{"compound": "VNb2WO8", "space_group": "Pm", "system": "+3% uniaxial strain parallel to [100]", "method": "DFT (PBEsol)", "longest O–X distance (X = first-shell neighbor) [Å]": 2.071, "strain averaged over the two transverse directions [%]": -1.230}
{"compound": "monoclinic NiP2", "method": "DFT (PBE)", "min. optical phonon freq. at Γ (imag. as negative) [cm-1]": 107.2}
{"compound": "WMo3S6Te2", "space_group": "Imm2", "system": "+3% biaxial strain in the (010) plane", "method": "HSE06 hybrid DFT", "calculated E_g [eV]": 0.40}
{"compound": "AlB2P2As", "space_group": "I-4m2", "method": "DFT (PBE)", "formation energy from the elements [eV per atom]": -0.18}
{"compound": "NaGa4", "space_group": "I4/mmm", "system": "+1% uniaxial strain along [001]", "method": "r2SCAN meta-GGA", "calculated E_g [eV]": 0.00}
{"compound": "TiP-type ZrAs", "space_group": "P63/mmc", "method": "r2SCAN meta-GGA", "cell volume per atom [Å³ per atom]": 20.5, "experiment": "volume 20.16 Å³/atom (diffraction)"}
{"compound": "Nb4Ta3N7", "space_group": "I4/mmm", "system": "I4/mmm ordering, 19% unlike pairs", "method": "WC", "density of states within about 0.4 eV of the Fermi energy [states/eV per atom]": 0.457}
{"compound": "Mn3AlC", "space_group": "Pm-3m", "method": "DFT (PBEsol)", "magnetization M [μ_B/atom]": 0.78, "experiment": "net moment 0.72 μB/atom (extrapolated to 0 K, from the saturation magnetisation, on an induction-melted alloy)"}
{"compound": "PbYPS", "space_group": "P4/mmm", "system": "ε_biax = +2.4% in the (001) plane", "method": "r2SCAN meta-GGA", "density of states within about 0.2 eV of the Fermi energy [states/eV per atom]": 0.055, "E_strained − E_unstrained [meV per atom]": 16.04, "mean in-plane stress (negative in compression) [GPa]": 4.173}
{"compound": "WMo", "space_group": "Cmme", "method": "SCAN", "density of states within about 0.2 eV of the Fermi energy [states/eV per atom]": 0.488, "avg. Fermi velocity v_F [10⁵ m/s]": 7.950}
{"compound": "CuAu-ordered Ga2SbAs", "space_group": "P-4m2", "system": "ε_biax = +0.8% in the (110) plane", "method": "DFT (PBE)", "cell volume per atom [Å³ per atom]": 27.2}
{"compound": "Zn2TiGeO6", "space_group": "R3", "system": "on the lattice of Zn2SnGeO6", "method": "DFT (PBE)", "⟨d_NN⟩ [Å]": 1.950, "average distance from the Ti site to its 6 nearest neighbors [Å]": 2.017}
{"compound": "GaLaSrO4", "space_group": "I4mm", "method": "PBE+D3", "directionally averaged hole effective mass (harmonic mean) [mₑ]": 2.374}
{"compound": "bcc Fe", "system": "at 4 GPa", "method": "RPBE", "magnetization M [μ_B/atom]": 2.22, "experiment": "Fe (Im-3m) at ambient pressure: saturation moment per atom 2.22 μB (from saturation magnetisation)"}
{"compound": "PbTiBa2O6", "space_group": "Amm2", "method": "r2SCAN meta-GGA", "average electron effective mass [mₑ]": 0.50}
{"compound": "AlInZn3O6", "space_group": "R3m", "system": "at 6 GPa", "method": "DFT (PBEsol)", "calculated E_g [eV]": 0.00}
{"compound": "GaNaK2P2", "space_group": "Ibam", "system": "under uniaxial strain of +3% in the [010] direction, other dimensions fixed", "method": "HSE06@PBE", "calculated E_g [eV]": 1.83}
{"compound": "SnSSe", "space_group": "Cm", "system": "ε_biax = -1.2% in the (100) plane", "method": "PET-OMAD-S+D3(BJ) (machine-learned potential)", "E_strained − E_unstrained [meV per atom]": 1.687, "mean in-plane stress (negative in compression) [GPa]": -1.044}
{"compound": "MnP-type NiSi", "system": "[010], [100] shear strain component = +4.5%", "method": "PET-MAD-S 1.6 (machine-learned potential)", "E_strained − E_unstrained [meV per atom]": 9.511, "shear stress [GPa]": 5.690}
{"compound": "WZ AlAs", "method": "PET-OMat-S+D3(BJ) (machine-learned potential)", "cell volume per atom [Å³ per atom]": 22.8, "experiment": "AlAs (F-43m): volume 22.67 Å³/atom (diffraction)"}
{"compound": "InMg5", "space_group": "P-62m", "method": "DFT-LDA", "cell volume per atom [Å³ per atom]": 22.2}
{"compound": "SnCl2", "system": "sheet", "method": "DFT (PBE)", "average in-plane Young's modulus of the sheet [N/m]": 16.18}
{"compound": "Pb2Al2Ni7", "space_group": "P-6m2", "method": "DFT (PBEsol)", "density of states within about 0.4 eV of the Fermi energy [states/eV per atom]": 0.603}
{"compound": "TaVN2", "space_group": "P-6", "system": "+5.4% shear strain between [1-100] and [11-20]", "method": "DFT (PBEsol)", "⟨d_NN⟩ [Å]": 1.966, "shortest V–neighbor distance in the first coordination shell [Å]": 1.884, "longest V–X distance (X = first-shell neighbor) [Å]": 2.106}